Computed values

* trigonal AlYScN$_3$ in P3m1, no. 156: PET-MAD-S 1.6 (machine-learned potential) C44 128.8 GPa, Hill-averaged Poisson ratio 0.236, longitudinal sound velocity v$_l$ (polycrystalline) 8.415 km s⁻¹, polycrystalline transverse sound velocity 4.947 km s⁻¹, θ$_D$^el 726.1 K
* hexagonal Nb$_3$C$_2$ in P6$_3$/mmc, no. 194: PBE near-Fermi-level density of states (DOS, window half-width ≈ 0.2 eV) 0.686 states/eV per atom
* zinc-blende SnGe: PBE (remark: without LO-TO splitting) top zone-centre optical mode 218 cm-1
* rhombohedral Ga$_3$In$_3$K$_2$ in R3m, no. 160: PBEsol formation energy from the elements 0.09 eV atom⁻¹
* trigonal SnSiC$_2$ in P3m1, no. 156: PET-MAD-S 1.6 (machine-learned potential) G$_H$ 119.3 GPa, VRH Young's modulus 290.9 GPa, C11 341.9 GPa, C12 101.8 GPa, C13 61.44 GPa, C33 424.1 GPa
* rhombohedral MgPb$_4$Se$_3$Te$_2$ in R3m, no. 160: PET-OMAD-S (machine-learned potential) formation energy from the elements -0.58 eV atom⁻¹
* trigonal Ga$_4$Te$_3$Se in P3m1, no. 156: PBE+D3(BJ) volume per atom 28.6 Å3/atom
* tetragonal Pb$_2$MnLa in I4/mmm, no. 139: PET-OMat-S (machine-learned potential) (remark: not the ground state; without LO-TO splitting) top zone-centre optical mode 164 cm-1
* trigonal Ga$_4$Te$_3$S in P3m1, no. 156: PBE+D3 volume per atom 28.8 Å3/atom
* t-selenium, -1.2% (10$\bar{1}$0) biaxial strain: PET-OMat-S+D3(BJ) (machine-learned potential) volume per atom 25.1 Å3/atom [experiment: unstrained Se (P3121): volume 27.26 Å³/atom (diffraction)]
* monoclinic SnGaAlCd$_3$O$_8$ in Cm, no. 8, -1% (010) biaxial strain: PBE (remark: doubtful) hole conductivity effective mass (directional harmonic mean) 4.721 m0
* cubic SnPtCuAu in F$\bar{4}$3m, no. 216: SevenNet-l3i5 (machine-learned potential) volume per atom 17.0 Å3/atom
* SiO2 in P213: r²SCAN+rVV10 formation energy from the elements -3.04 eV atom⁻¹ [experiment: SiO2 (cristobalite): formation enthalpy -909.5 kJ/mol (298 K, marked uncertain)]
* IrCo2 in P-3m1, -2.4% uniaxial strain along [0001]: PBE (remark: not the ground state) theoretical electronic band gap 0.00 eV
* trigonal ZnMgO$_2$ in P3m1, no. 156, -2.4% (0001) biaxial strain: AM05 average electron effective mass 0.27 m0
* CdZnS2 in P-4m2: PBE+D3(BJ) theoretical minimum vertical band gap 1.525 eV
* orthorhombic Hf$_4$C$_3$N in Cmmm, no. 65: PBEsol largest Hf–ligand distance in the first coordination shell 2.298 Å
* rhombohedral Ti$_2$CaSrO$_6$ in R3m, no. 160: PBEsol formation energy from the elements -3.24 eV atom⁻¹
* V2MoReS8, sheet, +4.5% uniaxial strain in its plane, at right angles to a shortest lattice vector: PBE length of lattice vector a 6.266 Å, b 11.49 Å, mean nearest-neighbor separation 2.370 Å, thickness excluding van der Waals radii 3.011 Å, d$_{min}$(S–first shell) 2.347 Å, largest S–ligand distance in the first coordination shell 2.434 Å
* orthorhombic HfSO$_5$ in Pnma, no. 62: PBE G$_H$ 31.69 GPa, VRH Young's modulus 86.40 GPa
* monoclinic PbSi$_2$N$_4$ in Cc, no. 9, keeping the GeSi$_2$N$_4$ lattice: HSE06@PBE theoretical electronic band gap 2.99 eV
* orthorhombic SbVTe$_4$ in Pmn2$_1$, no. 31: r²SCAN+rVV10 near-Fermi-level density of states (DOS, window half-width ≈ 0.4 eV) 0.692 states/eV per atom
* orthorhombic NbHfGe$_4$ in F222, no. 22, +1.5% (001) biaxial strain: PBE+rVV10L theoretical electronic band gap 0.00 eV
* trigonal NbReTe$_4$ in P3m1, no. 156, at a pressure of 1.5 GPa: rev-vdW-DF2 theoretical electronic band gap 0.00 eV
* orthorhombic VZrSi$_2$ in Pmn2$_1$, no. 31: LDA volume per atom 14.7 Å3/atom
* trigonal PtNF in P3m1, no. 156, at a pressure of 2 GPa: rev-vdW-DF2 volume per atom 12.2 Å3/atom
* B1 lead sulfide: B3LYP theoretical electronic band gap 1.13 eV [experiment: band gap 0.41 eV (powder, diffuse reflectance)]
* tetragonal TaK$_2$SbO$_6$ in P4/mmm, no. 123: LDA theoretical electronic band gap 0.27 eV
* hexagonal bismuth tellurochloride in P6$_3$mc, no. 186, +3% (0001) biaxial strain: GW (G₀W₀@PBE) theoretical minimum vertical band gap 1.463 eV [experiment: unstrained BiTeCl (polar hexagonal layered, P63mc): band gap 0.7 eV (optical spectroscopy)]
* rhombohedral Al$_2$ScYO$_6$ in R3, no. 146: PBEsol average electron effective mass 0.70 m0
* monoclinic SnSiO$_4$ in P2, no. 3, +2% (001) biaxial strain: PBEsol length of lattice vector a 5.867 Å, b 5.084 Å, lattice parameter c 9.233 Å, ρ 3.814 g/cm3, mean nearest-neighbor separation 1.717 Å, d$_{min}$(O–first shell) 1.616 Å
* Ge$_2$MoCrTe$_6$, sheet, both in-plane lattice constants changed by -2%: LDA near-Fermi-level density of states (DOS, window half-width ≈ 0.2 eV) 0.442 states/eV per atom, spin polarization near the Fermi level 31.80 %, highest spin magnetic moment among all atomic sites 2.842 Bohr magnetons